Calculated properties

Crystal, Space group, Case, Theory, Remark, Result, experimental value
zinc selenate, "Pnma, #62", -, PBE, -, ρ_calc 4.351 g/cm3; average nearest-neighbour interatomic distance 1.732 Å; a-axis lattice constant 9.163 Å; b 6.913 Å; cell length c 5.022 Å; average distance from the Se site to its 4 nearest neighbors 1.681 Å, -
ordered RuNiGe0.75Si1.25, "Pm, #6", -, PBE, doubtful: it includes the strain energy of another functional's geometry, heat of formation -0.4 eV/atom, -
stannous oxide, -, "2D sheet, +0.8% uniaxial strain in its plane, at right angles to a shortest lattice vector", RPBE, -, CBM depth below vacuum 2.3 eV, -
ordered Na0.5Li0.5Cl, "Amm2, #38", -, PBE+D4, doubtful: it includes the strain energy of another functional's geometry, heat of formation -1.9 eV/atom, -
ZrMoC2, "P4/mmm, #123", +0.75% uniaxial strain along [001], PBEsol, -, ⟨ε_⊥⟩ -0.121 %, -
cubic potassium hexachlorostannate(IV), "Fm-3m, #225", -, RPBE, doubtful: it includes the strain energy of another functional's geometry, heat of formation -1.4 eV/atom, formation enthalpy = -1477 kJ/mol (298 K)
HSnPO3, -, "2D sheet, +0.75% uniaxial strain in its plane, at right angles to a shortest lattice vector", r2SCAN, -, CBM depth below vacuum 1.8 eV, -
AsI3, R-3, at 4 GPa, rev-vdW-DF2, -, minimum optical phonon frequency ω_min at the Γ point (imaginary modes negative) 51.75 cm⁻¹, -
Pb2NbSnO6, "I4/m, #87", -, MACE-MPA-0 (machine-learned potential), -, heat of formation -1.8 eV/atom, -
rock-salt titanium mononitride, "Fm-3m, #225", +0.75% uniaxial strain along [110], PBEsol, -, ρ_calc 5.500 g/cm3; average nearest-neighbour interatomic distance 2.101 Å; minimum distance from N to its nearest neighbors 2.101 Å; largest N–ligand distance in the first coordination shell 2.108 Å; ⟨ε_⊥⟩ -0.174 %, "unstrained TiN (cubic, Fm-3m): density = 5.44 g/cm³ (theoretical (X-ray) density)"
VReS4, -, sheet, LDA, -, CBM depth below vacuum 4.8 eV, -
fluorite-type nickel disilicide, -, -3% uniaxial strain along [110], PBEsol, -, mean density of states in a window of roughly ±0.2 eV centred on E_F 0.299 states/eV per atom; Fermi-surface average of v_F 6.345 10⁵ m/s; energy difference ΔE with respect to the unstrained lattice 5.818 meV atom⁻¹; uniaxial tensile stress (negative in compression) -4.959 GPa, -
GeSiN2O, P21, +2.4% biaxial strain in the (001) plane, LDA, -, electron effective mass m* 0.42 m0, -
GaAl2N3, Cmc21, -1.6% biaxial strain in the (001) plane, HSE06@PBE, -, computed bandgap energy 4.8 eV, "GaAl2N3 (alloy, P63mc): band gap = 4.87 eV (film, optical transmittance and reflectance)"
titania, "P4_2/nmc, #137", -, LDA, -, computed bandgap energy 2.3 eV, "TiO2 (anatase, I41/amd): band gap = 3.2 eV (bulk)"
rutile HfO2, P42/mnm, -, r2SCAN, -, structural energy difference relative to the Pca21 form 20.50 meV atom⁻¹, -